Simulation summary

| Compound | Symmetry | Case | Method | Remark | Volume [A^3/atom] | experimental value |
|---|---|---|---|---|---|---|
| MnNb2 | I4/mmm, #139 | - | DFT (r2SCAN) | - | 15.6 | - |
| ordered Cs0.75Na0.25Au | Pm-3m, #221 | - | PBEsol+D3 | - | 35.0 | - |
| SnGe5 | P-4m2, #115 | - | DFT (PBEsol) | - | 24.7 | - |
| Rb2PdCl2FBr | Amm2 | - | hybrid DFT (HSE06) | - | 31.2 | - |
| In3P2As | Imm2, #44 | - | DFT (r2SCAN) | - | 26.6 | - |
| BN (boron nitride) | R3m, #160 | - | MACE-MPA-0 (machine-learned potential) | - | 5.9 | BN (F-43m): volume = 5.91 Å³/atom (diffraction) |
| LiTa2 | P2_1/m, #11 | at p = 20 GPa | r2SCAN+SOC | - | 14.8 | - |
| NiPtGeSi | Pmm2, #25 | at p = 7.5 GPa | DFT (r2SCAN) | - | 13.3 | - |
| AgCuAl2O4 | P-6m2 | -2.4% biaxial strain in the (0001) plane | LDA+U | - | 9.7 | - |
| ScAuGe | P63mc | -0.5% uniaxial strain along [11-20] | DFT (PBEsol) | - | 18.2 | unstrained ScAuGe (P63mc): volume = 18.34 Å³/atom (diffraction) |
| ordered Pt3Si0.5Ge1.5 | C2/m, #12 | [100] axis strained uniaxially by +1.6% | DFT (r2SCAN) | - | 15.9 | - |
| Lu2SbTe | R3m | - | mBEEF | doubtful: the cell isn't fully relaxed | 27.2 | - |